Calculated properties

Q: What does PBE0 give for K2FeGe3Se8 in P21?
A: The calculated bandgap is 3.03 eV.
When K2FeGe3Se8 (P21) is measured, the band gap is 1.95 eV (monoclinic).

Task: estimate the GGA-PBEsol result for LuMnO₃ (lutetium manganite) in P6₃cm, no. 185.
Answer: spin magnetic moment of Mn 2.99 μ_B
When it is measured, the ordered moment is 3.3 μB (for Mn, 10 K, neutron powder diffraction).

Task: estimate the HSE06, corrected for spin-orbit coupling result for cubic lead difluoride.
Answer: calculated bandgap 5.35 eV
Experiment gives it a band gap of 5.0 eV (cubic).

Task: estimate the RPBE result for double perovskite barium nickel tungstate.
Answer: volume 13.9 Å³ per atom
In experiments on it, the volume is 13.12 Å³/atom (diffraction).

Q: What does DFT-LDA give for Tl₂Hg₃S₄ in C2/c, no. 15?
A: The volume is 23.6 Å³ per atom.
Experimentally, Tl2Hg3S4 (C2/c) has a volume of 25.07 Å³/atom (293 K, diffraction).

Task: estimate the HSE06+D3 result for kesterite CZGS.
Answer: length of lattice vector a 5.278 Å and c 10.420 Å
Experiment gives it a = 5.342, c = 10.51 Å (X-ray diffraction).

Task: estimate the HSE06+D3 result for almandine (Fe₃Al₂Si₃O₁₂) (remark: D3 may have made this false).
Answer: length of lattice vector a 11.434 Å
Measurements on it find a = 11.52 Å (almandine).

Task: estimate the MS2 result for beta-sodium ferrite.
Answer: spin magnetic moment of Fe 3.45 μ_B
In the lab, it shows an ordered moment of 4.2 μB (β, for Fe, 290 K).

Q: What does HSE06+D3 give for NaCl-type lanthanum monosulfide (remark: the same as without the splitting, since it is a metal in HSE06+D3)?
A: The top Γ-point phonon frequency ν_max with the long-range dipole-dipole (LO-TO) correction is 286 cm-1.

Task: estimate the r²SCAN+rVV10 with independent particles and HSE06's gap, where absorption reaches 1 per μm result for CsPbI₂Br in Pnma, no. 62 (at the r2SCAN+rVV10 geometry).
Answer: calculated optical (excitonic) gap 2.50 eV

Q: What does AM05 give for CaIrO3 in Cmcm?
A: The volume is 11.2 Å³ per atom.
As measured, CaIrO3 (Cmcm) has a volume of 11.31 Å³/atom (293 K, diffraction).

Task: estimate the HSE result for Fe₂(SeO₃)₃ (ferric selenite) in P6₃/m, no. 176.
Answer: length of lattice vector a 8.045 Å and c 7.375 Å
Experiment gives it a = 7.872, c = 7.326 Å (single crystal, single-crystal X-ray diffraction).